DFT-r2SCAN predicts that orthorhombic Ag$_2$PdSc (Pmmn, no. 59) has a bulk modulus of 116 GPa.
DFT-r2SCAN gives orthorhombic Co$_2$MgLa$_2$ (Cmmm, no. 65) a bulk modulus of 44 GPa.
DFT-r2SCAN predicts that tetragonal GaPt$_9$Zr$_2$ (P4/mmm, no. 123) has a bulk modulus of 238 GPa.
r²SCAN+rVV10 predicts that orthorhombic In$_2$CaTe$_4$ (Cccm, no. 66) has a bulk modulus of 29 GPa.
DFT-r2SCAN predicts that LaY3Pd4 (Pm) has a bulk modulus of 84 GPa.
r²SCAN+rVV10 gives monoclinic C$_{16}$H$_{12}$CuN$_8$ (C2/c, no. 15) a bulk modulus of 16 GPa.
DFT-r2SCAN predicts that tetragonal InCoFe$_2$N (P4/mmm, no. 123) has a bulk modulus of 185 GPa.
DFT-r2SCAN gives tetragonal AuAg$_3$Sc$_2$ (P4mm, no. 99) a bulk modulus of 106 GPa.
r²SCAN+rVV10 predicts that orthorhombic ordered CaTe$_{0.8}$S$_{0.2}$ (Immm, no. 71) has a bulk modulus of 45 GPa.
DFT-r2SCAN gives monoclinic dilithium oxalate (Li$_2$C$_2$O$_4$) (P2$_1$/c, no. 14) a bulk modulus of 29 GPa.
DFT-r2SCAN gives cubic Laves phase Fe$_2$Yb a bulk modulus of 71 GPa.
DFT-r2SCAN gives ZnSe (Fm-3m) a bulk modulus of 82 GPa. In the lab, ZnSe (F-43m) shows a bulk modulus of 62.4 GPa.
r²SCAN+rVV10 predicts that monoclinic C$_4$H$_4$O$_4$Pb (P2$_1$/c, no. 14) has a bulk modulus of 24 GPa.
DFT-r2SCAN gives Sc3SiTe2 (C2/m) a bulk modulus of 70 GPa.
DFT-r2SCAN predicts that tetragonal Ta$_3$Ca$_2$Li$_2$O$_{10}$ (I4/mmm, no. 139) has a bulk modulus of 129 GPa.
DFT-r2SCAN predicts that tetragonal AuPdLa$_4$ (P4/mcc, no. 124) has a bulk modulus of 49 GPa.